Computed values

r²SCAN gives TaBe (No. 63) a density of 12.09 g/cm³, an energy above competing phases of 13 meV/atom, a cohesive energy of 6.09 eV/atom and a states at Fermi level of 0.60 per eV per atom.
a photodiode's simulation (drift-diffusion, with HSE06's gap and AMSET on r²SCAN's bands) gives PrSeBr (No. 14) a photodiode bandwidth of 0.76 GHz, a bandwidth-efficiency product of 0.76 GHz, a saturation current density of 56.4 A/cm² and a quantum efficiency at 355 nm of 100 %.
r²SCAN+U gives CaLa₄Mo₂O₁₂ (No. 2) a largest atomic moment of 0.51 μB, a magnetisation of 0.00 T and a lead of parallel spins over the best other order of -1 meV per magnetic atom.
isotropic Eliashberg theory in r²SCAN gives Ti₂InN (No. 194) a superconducting temperature by isotropic Eliashberg theory in r2SCAN of 1.1 K. In the lab, it shows a superconducting temperature of 7.3 K (Cr2AlC type, polycrystal, resistivity).
OFR2 predicts that Fe₈Ga (No. 139) has a density of 8.41 g/cm³ and a states at Fermi level of 0.89 per eV per atom.
r²SCAN+rVV10 predicts that the (401) surface of Ba₈CuIn₂ (No. 12) has a surface energy of 0.48 J/m2.
Meep, on r²SCAN predicts that Mg₂Pd₅Al (No. 55) has a wire-grid extinction ratio at 365 nm of 19.9 dB and a wire-grid transmittance at 365 nm of 64 %.
r²SCAN gives the (100) surface of Sc₂Zr₂Co₂In₅ (No. 55) a work function of 4.15 eV.
r²SCAN+rVV10 gives the (130) surface of ruthenium tetracarbonyl (No. 72) a surface energy of 0.10 J/m2.
Boltzmann equation in the hybrid HSE06 gives ZnAlPSe (No. 25) (temperature: 300, grain: 20) a mean lattice thermal conductivity at 300 K by the Boltzmann equation in HSE06 of 21.47 W/(m K), a lattice thermal conductivity in its worst direction at 300 K by the Boltzmann equation in HSE06 of 17.12 W/(m K), a ratio of the best direction's lattice thermal conductivity to the worst's at 300 K by the Boltzmann equation in HSE06 of 1.39, a mean width of the phonons, as a share of their frequency, at 300 K by the Boltzmann equation in HSE06 of 1.10 %, a share of the lattice thermal conductivity that is tunnelling between modes at 300 K by the Boltzmann equation in HSE06 of 0.00 % and a mean lattice thermal conductivity in HSE06 at 300 K in grains of 20 nm of 4.41 W/(m K).
r²SCAN gives the (212) surface of ErNiRh₂B (No. 123) (treated as non-magnetic) a surface energy of 2.35 J/m2.
linear response in r²SCAN predicts that HfTaC2 (R-3m) has an electron-phonon coupling λ in r2SCAN of 0.58.
r²SCAN predicts that La₄GeAsTe₂ (No. 10) has a density of 6.13 g/cm³, an energy above competing phases of -3 meV/atom, a cohesive energy of 5.09 eV/atom and a states at Fermi level of 0.31 per eV per atom.
r²SCAN predicts that InGeSe (No. 166) has a shear modulus of 16 GPa and a Young's modulus of 39 GPa.
strained cells' levels (r²SCAN, without spin-orbit coupling) predicts that Ge2SiS6 (C2/c) has a holes' deformation potential of 1.2 eV.
HSE06 gives langasite-type Ba₃Zn₃(TeO₆)(PO₄)₂ a volume of 14.5 Å³/atom. Experiment gives it a volume of 14.28 Å³/atom (293 K, diffraction).
r²SCAN+rVV10 gives ordered Mg₀.₂₅Zn₀.₇₅Se (No. 215) a net moment of 0.00 μB/atom.
r²SCAN gives the (101) surface of Nb4ZnSi (P4/mcc) a surface energy of 2.43 J/m2.
AMSET (on r²SCAN's bands) predicts that PbS₃ (No. 11) (wavelength: 400, thickness: 2500, diameter: 30, bias: 5, gap: HSE06, bands: semilocal) has a mobility of electrons in the photodiode of 17.8 cm²/(V s) and a mobility of holes in the photodiode of 11.1 cm²/(V s).
r²SCANh gives spinel CdRh₂O₄ a calculated band gap of 2.28 eV.
Meep, on r²SCAN gives Sc₂CuSi₂ (No. 127) a wire-grid extinction ratio at 193 nm of 20.9 dB and a wire-grid transmittance at 193 nm of 33 %.
Boltzmann equation in the hybrid HSE06, with O's mass set to 127.6 gives TmCuO₂ (No. 166) (temperature: 300, grain: 20, mass of: O, mass: 127.6) a mean lattice thermal conductivity at 300 K by the Boltzmann equation in HSE06, with one element's mass changed of 13.21 W/(m K), a lattice thermal conductivity in its best direction at 300 K by the Boltzmann equation in HSE06, with one element's mass changed of 15.68 W/(m K), a lattice thermal conductivity in its worst direction at 300 K by the Boltzmann equation in HSE06, with one element's mass changed of 11.97 W/(m K), a ratio of the best direction's lattice thermal conductivity to the worst's at 300 K by the Boltzmann equation in HSE06, with one element's mass changed of 1.31, a mean lattice thermal conductivity with one isotope of each element at 300 K by the Boltzmann equation in HSE06, with one element's mass changed of 13.28 W/(m K) and a mean width of the phonons, as a share of their frequency, at 300 K by the Boltzmann equation in HSE06, with one element's mass changed of 1.00 %.
r²SCAN gives GaS₂ (No. 2) an electronic permittivity of 5.29.
r²SCAN predicts that Gd₅Ru₂O₁₂ (No. 12) has a bulk modulus of 162 GPa.
r²SCAN predicts that ZrMn₆GaSn₅ (No. 187) has a largest atomic moment of 3.52 μB, a magnetisation of 0.00 T, a size of the spin polarisation at Fermi level of 0.00 % and a lead of parallel spins over the best other order of -11 meV per magnetic atom.
HSE06 gives Rb2SeCl6 (Fm-3m) a calculated least direct gap of 3.46 eV.
r²SCAN gives La₂ZrO₅ (No. 62) a bulk modulus of 165 GPa.
OFR2 predicts that TiNb4C4 (I4/m) has a density of 7.05 g/cm³ and a states at Fermi level of 0.46 per eV per atom.
r²SCAN+U gives Bi2NiO6 (P42/mnm) a free path beyond which half of the heat is carried at 300 K by the Boltzmann equation in r2SCAN+U of 53.0 nm and a share of the heat-carrying phonons' scattering that is by four-phonon collisions at 300 K by the Boltzmann equation in r2SCAN+U of 7.5 %.
r²SCAN+U, harmonic predicts that BaNiTeO₆ (No. 149) has a lowest optical phonon at Γ (negative if imaginary) by r2SCAN+U of 93 cm⁻¹, a highest phonon at Γ without the LO shift by r2SCAN+U of 696 cm⁻¹, a lowest phonon among the waves that double the cell (negative if imaginary) by r2SCAN+U of 56 cm⁻¹, a most imaginary phonon (negative, or 0 if there is none) by r2SCAN+U of 0 cm⁻¹, a top of the phonon spectrum by r2SCAN+U of 708 cm⁻¹ and a mean phonon frequency by r2SCAN+U of 389 cm⁻¹.
r²SCAN gives NbCoSi (No. 62) a width of the hyperbolic range of photon energy of 0.00 eV, a chroma C* of 2, a lightness L* of 79, a redness a* of 0.00, a yellowness b* of 2 and a least plasma energy over polarisations of 1.30 eV.
r²SCAN gives Sc2AlN (C2/c) a redness a* less yellowness b* of 1.1.